## Be3Pd2Zr (space group P6/mmm)
r²SCAN+rVV10 results
atomic volume: 13.1 Å3/atom

## type-II clathrate Ge (space group Fd-3m), nonmagnetic calculation
HSE06 results
atomic volume: 26.2 Å3/atom
lab value: Ge (P43212): volume 20.45 Å³/atom (diffraction)

## Se5S (space group P2/c)
r²SCAN results
atomic volume: 30.2 Å3/atom

## Zr4ScN4 (space group I4/m)
r²SCAN results
atomic volume: 13.4 Å3/atom

## Ca3As2F4 (space group Pmm2)
r²SCAN results
atomic volume: 17.1 Å3/atom

## Tl4Al3Ge3O12F (space group P-43n)
r²SCAN results
atomic volume: 18.2 Å3/atom

## Tb2Ni6Al9Sn (space group P6/mmm)
r²SCAN results
atomic volume: 15.3 Å3/atom

## ZrSi2-type HfSi2
r²SCAN results
atomic volume: 16.2 Å3/atom
lab value: volume 16.23 Å³/atom (diffraction)

## Sr2NaSbS4 (space group Cm)
r²SCAN+rVV10 results
atomic volume: 26.3 Å3/atom

## KB15N18 (space group Pm)
r²SCAN+rVV10 results
atomic volume: 10.1 Å3/atom

## Mg4RhPt6As6 (space group Im-3m)
r²SCAN results
atomic volume: 16.6 Å3/atom

## TaGa2LiN4 (space group Pc)
r²SCAN results
atomic volume: 12.0 Å3/atom

## V9ON8 (space group P-6m2)
r²SCAN results
atomic volume: 8.5 Å3/atom

## Ti3O5 (space group C2/m)
r²SCAN results
atomic volume: 10.7 Å3/atom
lab value: volume 10.93 Å³/atom (diffraction)

## Ti2TcFe (space group Fm-3m)
r²SCAN results
atomic volume: 13.9 Å3/atom

## Cu2ZnGeTe3S (space group Cm)
r²SCAN+rVV10 results
atomic volume: 24.4 Å3/atom

## MoBaO4 (space group Pnma)
r²SCAN+U results
atomic volume: 17.1 Å3/atom
lab value: MoBaO4 (I41/a): volume 16.67 Å³/atom (298 K, diffraction)

## RhBa3 (space group P-31m)
r²SCAN+rVV10 results
atomic volume: 48.1 Å3/atom

## Bi2MoO6 (space group Pca21)
r²SCAN+U results
atomic volume: 13.9 Å3/atom
lab value: volume 13.59 Å³/atom (diffraction)

## AgAlGe2As4 (space group I-4)
r²SCAN results
atomic volume: 23.5 Å3/atom

## Tm3S4 (space group Cmmm)
r²SCAN results
atomic volume: 22.7 Å3/atom

## ordered Tc2Ge0.5Si0.5 (space group P4/mmm)
PBEsol results
atomic volume: 13.4 Å3/atom

## MgSc7N8 (space group Fm-3m)
r²SCAN results
atomic volume: 11.3 Å3/atom

## AuAg4Sr (space group P-6m2)
PBEsol results
atomic volume: 20.8 Å3/atom

## AgIrMg2 (space group P63/mmc)
r²SCAN results
atomic volume: 17.6 Å3/atom

## Ir2VScSb2 (space group I-42d)
r²SCAN results
atomic volume: 19.5 Å3/atom

## Re6Cu3KTe3S8 (space group R3c)
r²SCAN results
atomic volume: 22.4 Å3/atom

## TiB2O5 (space group Amm2)
r²SCANh results
atomic volume: 10.5 Å3/atom

## Li4ON2 (space group Imm2)
PBEsol results
atomic volume: 9.4 Å3/atom

## PdLu2Si3 (space group Pmma)
r²SCAN results
atomic volume: 18.3 Å3/atom

## Na3AgMgTeO6 (space group C2)
r²SCAN results
atomic volume: 11.8 Å3/atom

## NaLiYScSeS3 (space group R3m)
r²SCAN results
atomic volume: 21.9 Å3/atom